crystal & space group & system & theory & remark & result & measured \\
\hline
hexagonal AlWC$_{2}$ & P$\bar{6}$m2, no. 187 & - & DFT-r2SCAN & - & average volume per atom 11.5 Å3/atom & - \\
BaLi & Pm-3m & - & PET-OMAD-S (machine-learned potential) & - & average volume per atom 40.5 Å3/atom & - \\
tetragonal TiTaNb$_{2}$C$_{4}$ & P4/mmm, no. 123 & - & DFT-r2SCAN & - & lowest zone-centre optic mode frequency (negative when imaginary) 177.8 cm-1 & - \\
rhombohedral MgTiS$_{3}$ & R$\bar{3}$, no. 148 & - & DFT-PBEsol & - & elastic stiffness coefficient c$_{33}$ 122.0 GPa; elastic stiffness coefficient c$_{44}$ 32.54 GPa; Poisson's ratio (Voigt–Reuss–Hill average) 0.309; longitudinal wave velocity of the polycrystalline aggregate 6.467 km s⁻¹; aggregate shear-wave velocity V$_{S}$ 3.397 km s⁻¹; Debye temperature derived from elastic moduli 426.1 K & - \\
BeZnS2 & P3m1 & - & MS2 & - & theoretical smallest direct gap 3.732 eV & - \\
ZrRu3 & Pm-3m & - & DFT-r2SCAN & - & bulk modulus 241 GPa & - \\
hexagonal vanadium diboride (VB$_{2}$) & P6/mmm, no. 191 & on the lattice of TaB2 & DFT-PBEsol & - & basal-plane resistivity due to electron-phonon scattering at room temperature 27.00 micro-ohm cm; c-axis ρ$_{e}$-ph at room temperature 20.75 micro-ohm cm; e-ph coupling constant 0.602; electron mean free path at room temperature 3.295 nm & unstrained VB2 (AlB2 type, P6/mmm): resistivity = 16 μΩ cm (293 K); unstrained VB2 (P6/mmm): resistivity = 13 μΩ cm \\
tetragonal lithium cyanamide (Li$_{2}$CN$_{2}$) & I4/mmm, no. 139 & +1.8% shear strain between [100] and [001] & WC & - & strain energy E$_{s}$ 0.077 meV/atom; σ$_{shear}$ 0.109 GPa & - \\
B2 cobalt aluminide & - & +2% uniaxial strain along [001] & DFT-PBEsol & - & average DOS within approximately ±0.2 eV of the Fermi level 0.421 states/eV per atom; direction-averaged Drude plasma frequency 4.033 eV; intraband plasma energy for polarisation parallel to the basal plane 3.900 eV; ħω_p,c 4.286 eV; direction-averaged ρλ 16.29 10⁻¹⁶ Ω m²; ρλ perpendicular to the c-axis 18.98 10⁻¹⁶ Ω m² & - \\
zinc oxide (ZnO) & - & +3.6% biaxial strain in the (0001) plane & GW (G₀W₀@PBE) & - & theoretical smallest direct gap 1.937 eV & unstrained ZnO (wurtzite, P63mc): band gap = 3.37 eV \\
InGa2PSb2 & I-4m2 & - & DFT-r2SCAN & - & volumetric mass density 5.281 g/cm^3; average distance from each atom to its closest neighbor 2.577 Å; a 4.262 Å; lattice parameter c 18.30 Å; average distance from the Sb site to its 4 nearest neighbors 2.701 Å & - \\
tetragonal GaBAs$_{2}$ & P$\bar{4}$m2, no. 115 & -2.4% biaxial strain in the (001) plane & MACE-MPA-0 (machine-learned potential) & - & average volume per atom 18.0 Å3/atom & - \\
antifluorite potassium selenide & - & - & DFT-PBEsol & - & theoretical smallest direct gap 2.295 eV & - \\
beta1-trinickel silicide & - & - & AM05 & - & average volume per atom 10.3 Å3/atom & - \\
B2 rhodium aluminide & Pm$\bar{3}$m, no. 221 & - & DFT-PBEsol & - & a 2.972 Å; volumetric mass density 8.219 g/cm^3; average distance from each atom to its closest neighbor 2.574 Å; minimum first-shell distance around Al 2.574 Å; longest Al–X distance (X = first-shell neighbor) 2.574 Å & a = 2.98 Å (CsCl type), density = 8.1 g/cm³ (X-ray) \\
tetragonal KNa$_{2}$CuO$_{2}$ & I4mm, no. 107 & at 4 GPa & DFT-PBEsol & without LO-TO splitting & top zone-centre optical mode 661 cm-1 & - \\
tetragonal ScAlN$_{2}$ & P$\bar{4}$m2, no. 115 & - & DFT-HSE06 & - & theoretical smallest direct gap 4.254 eV & - \\
rock-salt zirconium nitride & Fm$\bar{3}$m, no. 225 & - & DFT-PBEsol & - & e-ph coupling constant 0.691; electron mean free path at room temperature 6.094 nm & electron–phonon coupling constant = 0.67 \\
trigonal GaAlP$_{2}$ & P3m1, no. 156 & - & r2SCAN+D4 & - & lowest zone-centre optic mode frequency (negative when imaginary) 100.8 cm-1 & - \\
BeO & F-43m & - & GW (G₀W₀@PBE) & - & theoretical electronic band gap 9.46 eV & BeO (wurtzite, P63mc): band gap = 10.6 eV \\
rhombohedral CuAl & R$\bar{3}$m, no. 166 & - & EAM (force field) & - & average volume per atom 14.4 Å3/atom & CuAl (C2/m): volume = 14.03 Å³/atom (diffraction) \\
trigonal BeAl$_{2}$Rh$_{3}$ & P$\bar{3}$m1, no. 164 & - & PET-OMAD-S (machine-learned potential) & - & average volume per atom 12.3 Å3/atom & - \\
rhombohedral BaZn & R$\bar{3}$m, no. 166 & - & DFT-PBEsol & - & average DOS within approximately ±0.4 eV of the Fermi level 0.827 states/eV per atom; G$_{Hill}$ 16.78 GPa; E$_{Hill}$ 40.99 GPa; elastic stiffness coefficient c$_{11}$ 48.57 GPa; elastic stiffness coefficient c$_{12}$ 13.33 GPa; elastic stiffness coefficient c$_{13}$ 10.90 GPa & - \\
cubic MgAl & Fd$\bar{3}$m, no. 227 & on the lattice of LiAl & DFT-PBEsol & without LO-TO splitting & top zone-centre optical mode 348 cm-1 & - \\
tetragonal MgAl$_{2}$GeN$_{4}$ & I$\bar{4}$, no. 82 & - & DFT-r2SCAN & doubtful & directionally averaged hole effective mass (harmonic mean) 1.523 mₑ & - \\
K2Te & Fm-3m & - & HSE06@PBE & - & theoretical electronic band gap 2.94 eV & - \\
orthorhombic cesium peroxide (CsO) & Immm, no. 71 & +2.4% biaxial strain in the (001) plane & DFT-r2SCAN & - & a 4.435 Å; unit-cell edge length b 6.615 Å; lattice parameter c 7.474 Å; volumetric mass density 4.511 g/cm^3; average distance from each atom to its closest neighbor 2.244 Å; minimum first-shell distance around O 1.513 Å & CsO (Immm): a = 4.322, b = 6.43, c = 7.517 Å (diffraction, on the paper's own axes); unstrained CsO (Immm): density = 4.74 g/cm³ (powder, X-ray density) \\
bcc barium & - & - & DFT-PBEsol & - & electrical resistivity at 300 K 30.5 micro-ohm cm & resistivity = 36 μΩ cm (293 K, electrical conductivity) \\
trigonal CaSn$_{2}$Ge$_{2}$ & P$\bar{3}$m1, no. 164 & - & DFT-PBEsol & - & average volume per atom 25.4 Å3/atom & - \\
rock-salt CaO & Fm-3m & at 8 GPa & DFT (LDA) & - & theoretical electronic band gap 3.38 eV & CaO (Fm-3m) at ambient pressure: band gap = 7.0 eV \\
iridium (Ir) & - & +3% biaxial strain in the (001) plane & DFT-PBEsol & - & average DOS within approximately ±0.2 eV of the Fermi level 0.967 states/eV per atom; Fermi-surface average of v$_{F}$ 7.536 10⁵ m/s; direction-averaged Drude plasma frequency 10.35 eV; intraband plasma energy for polarisation parallel to the basal plane 10.47 eV; ħω_p,c 10.10 eV; direction-averaged ρλ 3.752 10⁻¹⁶ Ω m² & Ir (Fm-3m): product of resistivity and mean free path = 3.8 10⁻¹⁶ Ω m² (film, 295 K, by Fuchs' model, Fuchs-Sondheimer fit of resistivity against thickness) \\
cubic TiNi$_{2}$Pt & Fm$\bar{3}$m, no. 225 & - & EAM (force field) & without LO-TO splitting & top zone-centre optical mode 287 cm-1 & - \\